First-principles data

r2SCAN run on Pb3Hg3S2Te4 (space group P3m1) finished: formation energy = -0.2 eV per atom
r2SCAN run on orthorhombic AgIn₅ (space group Cmmm, no. 65) finished: formation energy = 0.0 eV per atom
PBEsol run on monoclinic Nb₃VPt₄Si₄ (space group Pm, no. 6) finished: formation energy = -0.8 eV per atom
PBEsol run on orthorhombic Sr₂Fe₃O₅ (space group Cmmm, no. 65) finished: formation energy = -1.8 eV per atom
HSE06 run on tetragonal ScV₂Ga₄ (space group I4/mmm, no. 139) finished: formation energy = -0.5 eV per atom
PET-MAD-S 1.6 (machine-learned potential) run on CaLaSe2 (space group P4/mmm) finished: formation energy = -2.2 eV per atom
PBEsol run on hexagonal Mn₂Pb (space group P6̄2m, no. 189) finished: formation energy = 0.6 eV per atom
r2SCAN run on orthorhombic ordered Hf₀.₅Zr₀.₅N (space group Pmmn, no. 59) finished: formation energy = -2.0 eV per atom
SevenNet-l3i5 (machine-learned potential) run on rhombohedral GeRhF₆ (space group R3̄, no. 148) finished: formation energy = -1.9 eV per atom
r2SCAN run on ZrPt2 (space group Immm) finished: formation energy = -1.1 eV per atom
HSE06 run on tetragonal Ti₂Ru₂CoCuAl₂ (space group I4̄, no. 82) (remark: doubtful: it includes the strain energy of another functional's geometry) finished: formation energy = -0.7 eV per atom
PBEsol run on rhombohedral CaLa₂HfO₆ (space group R3̄, no. 148) finished: formation energy = -3.5 eV per atom
PBEsol run on tetragonal SrCu₃O₄ (space group P4/mmm, no. 123) (remark: doubtful) finished: formation energy = -1.2 eV per atom
r2SCAN run on rhombohedral Ag₃Cu₂NiSb₂ (space group R3m, no. 160) finished: formation energy = 0.1 eV per atom
SevenNet-0 (machine-learned potential) run on CrAl8 (space group I4/mmm) finished: formation energy = -0.1 eV per atom
PET-OMat-S (machine-learned potential) run on tetragonal V₄Nb₄Mo (space group I4/mmm, no. 139) finished: formation energy = 0.0 eV per atom
r2SCAN run on tetragonal ZrAgPb (space group I4/mmm, no. 139) finished: formation energy = -0.1 eV per atom
HSE06 run on orthorhombic Tl₂Ni₃Se₄ (space group Fmmm, no. 69) (remark: doubtful: it includes the strain energy of another functional's geometry) finished: formation energy = -0.5 eV per atom
LDA run on hexagonal NbFeAs (space group P6̄2m, no. 189) (remark: not the ground state) finished: formation energy = -0.5 eV per atom
MACE-MPA-0 (machine-learned potential) run on hexagonal Au₃Cu (space group P6₃/mmc, no. 194) finished: formation energy = 0.0 eV per atom [measured: Au3Cu (phase not stated): formation enthalpy -16.1 kJ/mol (298 K)]
PBEsol run on tetragonal CdCuTiSe₄ (space group I4̄, no. 82) finished: formation energy = -0.5 eV per atom
HSE06 run on rock-salt VC (remark: doubtful: it includes the strain energy of another functional's geometry) finished: formation energy = -0.6 eV per atom [measured: formation enthalpy -0.523 eV/atom (cubic face-centered)]
PET-OMat-S (machine-learned potential) run on monoclinic ordered Ag₄Al₁.₅Ga₁.₅ (space group Pm, no. 6), Pm chemical order, 58% hetero-pairs finished: formation energy = 0.0 eV per atom
HSE06 run on rhombohedral PdNi₃GeSi₃ (space group R3, no. 146) (remark: doubtful: it includes the strain energy of another functional's geometry) finished: formation energy = -0.3 eV per atom
PET-OMat-S+D3(BJ) (machine-learned potential) run on LaSeCl (space group Pmmn) finished: formation energy = -2.3 eV per atom
vdW-DF3-opt2 run on rhombohedral AgCuF₆ (space group R3̄, no. 148) finished: formation energy = -1.2 eV per atom
LDA run on rhombohedral Y₃TiO₆ (space group R3, no. 146) (remark: doubtful: it includes the strain energy of another functional's geometry) finished: formation energy = -3.6 eV per atom
HSE06 run on cubic Sc₃GeN (space group Pm3̄m, no. 221) finished: formation energy = -1.2 eV per atom
PET-MAD-S 1.6 (machine-learned potential) run on tetragonal Rb₂GeBr₄ (space group I4/mmm, no. 139) finished: formation energy = -1.5 eV per atom
PET-OMat-S (machine-learned potential) run on trigonal TiNbNi₂Zn₂ (space group P3̄m1, no. 164) finished: formation energy = -0.3 eV per atom
PBEsol run on rhombohedral KF₂H (space group R3̄m, no. 166) finished: formation energy = -2.3 eV per atom [measured: KF2H (I4/mcm): formation enthalpy -927.8 kJ/mol, or -2.404 eV/atom (298.15 K, evaluated thermochemical table)]
PET-MAD-S 1.6 (machine-learned potential) run on rhombohedral CsBrF₂ (space group R3̄m, no. 166) finished: formation energy = -2.0 eV per atom